r²SCAN predicts that TiVFe<sub>4</sub>Si<sub>2</sub> in P4/mmm has a volume of 11.2 Å³ per atom. r²SCAN predicts that Cs<sub>4</sub>Hg<sub>3</sub>ZnIn<sub>2</sub>Al<sub>2</sub>Te<sub>12</sub> in C2/c has a volume of 39.5 Å³ per atom. r2SCAN+rVV10 predicts that Ag<sub>2</sub>Ti<sub>2</sub>VO<sub>6</sub>(PO<sub>4</sub>) in P2<sub>1</sub> has a volume of 12.0 Å³ per atom. HSEsol gives LaSb<sub>3</sub>Te<sub>7</sub>Se<sub>2</sub> in C222<sub>1</sub> a volume of 33.9 Å³ per atom. r²SCAN gives orthorhombic CaFeO<sub>3</sub> a volume of 10.5 Å³ per atom. r²SCAN gives ordered PtSe<sub>0.25</sub>S<sub>0.75</sub> in P2 a volume of 17.9 Å³ per atom. r2SCAN+rVV10 predicts that InSe in Pnma has a volume of 29.3 Å³ per atom. r²SCAN predicts that RbNaHgSnTe<sub>4</sub> in I-4 has a volume of 38.9 Å³ per atom. r2SCAN+rVV10 gives RbInSe<sub>2</sub> in I4/mcm a volume of 29.8 Å³ per atom. In experiments on RbInSe2 (C2/c), the volume is 32.77 Å³/atom (diffraction). r²SCAN gives Li<sub>3</sub>MgHf<sub>8</sub>Zr<sub>4</sub>N<sub>16</sub> in C2/m a volume of 11.2 Å³ per atom. r2SCAN+U gives Y<sub>2</sub>Mo<sub>2</sub>O<sub>7</sub> in I4<sub>1</sub>/a a volume of 12.4 Å³ per atom. Experimentally, Y2Mo2O7 (Fd-3m) has a volume of 12.17 Å³/atom (diffraction). r2SCAN+rVV10 predicts that KBaP in Pnma has a volume of 32.6 Å³ per atom. HSE06 gives CuAu-I In<sub>0.5</sub>Al<sub>0.5</sub>As a volume of 25.5 Å³ per atom. r²SCAN predicts that NdCu₂Ga₂ in No. 139 has a volume of 17.7 Å³ per atom. HSE06+D3 predicts that CuNO<sub>3</sub> in Pnma has a volume of 12.3 Å³ per atom. r²SCAN predicts that Mn2Fe3Ge3 in Cmcm has a volume of 13.3 Å³ per atom.